Calculated properties

[DFT (PBEsol)] wurtzite gallium nitride: static k value = 10.5 [experiment: static permittivity 9 (wurtzite)]
[PBE+D3(BJ)] monoclinic Cd3Br5Cl in Cm: static k value = 8.0
[DFT (PBE)] ScGa2Al3N6 in C2/m: static k value = 37.4
[DFT (PBEsol)] orthorhombic NaLiO in Pnma: static k value = 11.3
[DFT (PBEsol)] orthorhombic Cs3Rb3Cl3IBr2 in Cmm2: static k value = 8.9
[DFT (PBEsol)] α-lithium nitride (remark: doubtful): static k value = 11.1 [experiment: static permittivity 10.5 (in the basal plane, infrared reflectivity)]
[DFT (PBE)] monoclinic Zn6SSe5 in Cm (remark: doubtful): static k value = 10.6
[DFT (r2SCAN)] triclinic TiSnGeSiO8 in P1: static k value = 5.3
[DFT (PBE)] orthorhombic titanium orthosilicate (TiSiO4) in Cmmm (remark: doubtful): static k value = 168.7 [experiment: Ti0.5Si0.5O2 (alloy): static permittivity 23 (sol-gel film calcined at 600 C, 0.5 kHz to 13 MHz, approximate)]
[DFT (PBEsol)] monoclinic InAlSe3 in Cc (remark: doubtful): static k value = 11.3
[DFT (PBEsol)] InGaAl4P6 in C222: static k value = 11.4
[DFT (PBEsol)] orthorhombic Bi2SeS2 in Pnma (remark: doubtful): static k value = 64.6
[DFT (PBE)] GaAl4P5 in R3m: static k value = 10.9
[DFT (PBEsol)] CsKPt4Se6 in R3m (remark: doubtful): static k value = 12.6
[DFT (LDA)] cubic MgZnIn4O8 in F-43m: static k value = 10.1
[DFT (PBE)] sulvanite-type copper vanadium selenide (remark: doubtful): static k value = 8.6